Computed values

Ti2Sn3 (space group Cmce) by r2SCAN → volume per atom 21 A^3/atom
cristobalite-type BPO4 (space group #82) by HSE06 → calculated min. direct gap 9.77 eV
cubic indium hafnium nitride InHf3N4 (space group #221) by r2SCAN → formation energy -1.3 eV per atom
tetragonal tungsten molybdenum sulfide W2MoS (space group #129) by r2SCAN+rVV10 → net magnetic moment μ 0.0 Bohr magnetons per atom
tetragonal RbCuCl2F (space group #140) by HSE06 → calculated min. direct gap 3.42 eV
orthorhombic cesium rubidium potassium sulfide CsRb2KS4 (space group #25) by a learned potential, harmonic, on a structure that the potential relaxed and DFT didn't → frequency of the softest zone-centre optic mode with a machine-learning interatomic potential (negative when imaginary) 34 cm⁻¹, highest zone-centre mode wavenumber from an ML force field neglecting LO/TO splitting 483 cm⁻¹, lowest vibrational wavenumber among modes that double the unit cell (machine-learned force field, negative when imaginary) 16 cm⁻¹, most negative phonon frequency (MLIP, 0 if no imaginary modes) 0 cm⁻¹, upper limit of the phonon spectrum predicted by an ML potential 484 cm⁻¹, average vibrational frequency calculated with a machine-learned force field 133 cm⁻¹
hexagonal zirconium osmium phosphide ZrOsP (space group #189), compare: mixture by LDA → volume in the local-density approximation 14.83 A^3/atom, LDA-calculated formation enthalpy ΔH_f at 0 K -1.024 eV per atom
orthorhombic Li4GeO4 (space group #63) by an optimally tuned hybrid (PBE-based, with a spin-orbit correction) → calculated direct–fundamental bandgap difference (optimally tuned hybrid functional) 0.00 eV
triclinic bismuth cobalt fluoride BiCoF6 (space group #2) by r2SCAN+U → net magnetic moment μ 0.0 Bohr magnetons per atom
trigonal nickel manganese iodide Ni2MnI2 (space group #164) by HSE06 → calculated min. direct gap 1.62 eV
rhombohedral nickel manganese sulfide NiMnS2 (space group #160), start: HSE06 by DFT (HSE06) → bandgap of the HSE06 calculation used as input to G0W0 1.86 eV
monoclinic calcium titanium ruthenium oxide Ca2TiRuO6 (space group #14) by r2SCAN → volumetric mass density 4.80 g/cc, formation energy with respect to competing phases 5 meV per atom, atomisation energy per atom 5.98 eV per atom, density of states at the Fermi energy 0.26 per eV per atom
gaspéite (NiCO3) by r2SCAN+U → volumetric mass density 4.38 g/cc; vs experimental value: density 4.388 g/cm³ (gaspeite)
rhombohedral barium cobalt vanadium oxide BaCo2V2O8 (space group #148) by r2SCAN+U → volume per atom 13 A^3/atom; vs experimental value: BaCo2V2O8 (I41/acd): volume 12.53 Å³/atom (diffraction)
tetragonal rubidium indium selenide RbInSe2 (space group #119) by HSE06, on r2SCAN+rVV10's cells → dE_g/dP (HSE06) 99.0 meV per GPa
orthorhombic FeHfI3Cl3 (space group #31) by r2SCAN+rVV10 → formation energy -1.3 eV per atom